First-principles data

Task: estimate the vdW-DF3-opt2 result for HgAlSCl in P3m1.
Answer: calculated band-gap energy 1.58 eV

Q: What does DFT-r2SCAN give for AlCdGa3O8Zn in P-1, triclinic?
A: The calculated band-gap energy is 1.90 eV.

Q: What does r²SCAN+D3(BJ) give for H2ILa in R-3m, rhombohedral?
A: The calculated band-gap energy is 2.58 eV.

Q: What does GAM give for L12 CdPt3 ((001)-plane biaxial strain: +0.8%)?
A: The calculated band-gap energy is 0.00 eV.

Task: estimate the DFT-HSE06 result for Ir3PtSn8 in Pm-3m, cubic.
Answer: calculated band-gap energy 0.00 eV

Task: estimate the DFT (LDA) result for Ir2Ni in P-3m1.
Answer: calculated band-gap energy 0.00 eV

Task: estimate the PBEsol+D3(BJ) result for BrLi10N3 in P-6m2, hexagonal ((0001)-plane biaxial strain: -1%).
Answer: calculated band-gap energy 1.42 eV

Q: What does evGW0@r²SCAN give for Ca3MgTe4 in P-43m?
A: The calculated band-gap energy is 4.27 eV.

Task: estimate the DFT-HSE06 result for AlIn3P3Sb in Pmm2, orthorhombic ((100)-plane biaxial strain: +3%).
Answer: calculated band-gap energy 0.72 eV

Task: estimate the DFT (LDA) result for GaGe2In2ScTe6 in C2, monoclinic.
Answer: calculated band-gap energy 0.00 eV

Q: What does DSH give for C5H3ClN2O2 in P1, triclinic?
A: The calculated band-gap energy is 5.30 eV.

Q: What does HSE12 give for Cs2LuS4Y in P-3m1, trigonal (lattice parameters set to Cs2LaLuS4 values)?
A: The calculated band-gap energy is 3.58 eV.

Task: estimate the HSE06+D3(BJ) result for rhombohedral antimony in R-3m, rhombohedral.
Answer: calculated band-gap energy 0.00 eV
Experimentally, Sb (amorphous) has a band gap of 0.1 eV.

Q: What does DFT-HSE06 give for CsHRb2Te in P4/mmm, tetragonal?
A: The calculated band-gap energy is 3.06 eV.

Q: What does GFN1-xTB (tight binding) give for AlAsB5P5 in Pm, monoclinic (uniaxially strained by -1% along [010])?
A: The calculated band-gap energy is 0.35 eV.

Task: estimate the HSE03 result for ScAuCu in Cmcm.
Answer: calculated band-gap energy 0.00 eV

Task: estimate the DFT-HSE06 result for Cd6Se7Zn in R3m, rhombohedral (lattice parameters set to Cd6ZnS7 values).
Answer: calculated band-gap energy 1.82 eV

Task: estimate the r²SCAN+D3(BJ) result for InGaSe2 in P3m1 (at 1 GPa).
Answer: calculated band-gap energy 0.89 eV

Q: What does rev-vdW-DF2 give for tellurium trioxide in Pnma, orthorhombic?
A: The calculated band-gap energy is 1.27 eV.
Experiment gives TeO3 (R-3c) a band gap of 3.1 eV (reanalysis of a published diffuse reflectance spectrum).

Q: What does DFT-HSE06 give for Ag4Al in Immm (at 15 GPa)?
A: The calculated band-gap energy is 0.00 eV.

Q: What does rMS-RPBEl give for selenium tetrafluoride in P21, monoclinic (at a pressure of 0.5 GPa)?
A: The calculated band-gap energy is 4.54 eV.

Task: estimate the GLLB-SC result for Cd2Cl2F4LiTl in I4mm, tetragonal (at a pressure of 1 GPa).
Answer: calculated band-gap energy 3.91 eV

Q: What does vdW-DF2 give for Al3Ge in Pm-3m, cubic?
A: The calculated band-gap energy is 0.00 eV.

Q: What does SCAN0 give for Mg2ZnI6 in C2/m?
A: The calculated band-gap energy is 4.36 eV.

Task: estimate the DFT-HSE06 result for MgZn4O5 in I4/mmm.
Answer: calculated band-gap energy 3.03 eV
Measurements on Mg0.2Zn0.8O (wurtzite, P63mc) find a band gap of 3.58 eV (film, 300 K, UV-Vis transmittance and reflectance).

Q: What does HISS give for body-centered cubic potassium ((001)-plane biaxial strain: -2%)?
A: The calculated band-gap energy is 0.00 eV.
In experiments on unstrained K (Im-3m), the band gap is 0 eV (a metal, no gap).

Q: What does OFR2 give for CaCuNP in P4/nmm, tetragonal?
A: The calculated band-gap energy is 0.00 eV.

Q: What does DD-r²SCANH give for tin disulfide in Ibam, orthorhombic?
A: The calculated band-gap energy is 3.75 eV.
Experimentally, SnS2 (P-3m1) has a band gap of 2.21 eV (single crystal, grown by chemical vapor transport).

Q: What does DFT-PBEsol give for CSi7 in Pm, monoclinic?
A: The calculated band-gap energy is 0.00 eV.

Task: estimate the B3LYP result for Al2InN4Sc in R3m, rhombohedral ((0001)-plane biaxial strain: +1.5%).
Answer: calculated band-gap energy 3.15 eV

Q: What does DFT-HSE06 give for As3Ga2In2P in R3m, rhombohedral?
A: The calculated band-gap energy is 0.53 eV.

Q: What does DFT-r2SCAN give for magnesium nitride in P63/mmc, hexagonal?
A: The calculated band-gap energy is 1.95 eV.
When Mg3N2 (Ia-3) is measured, the band gap is 2.8 eV.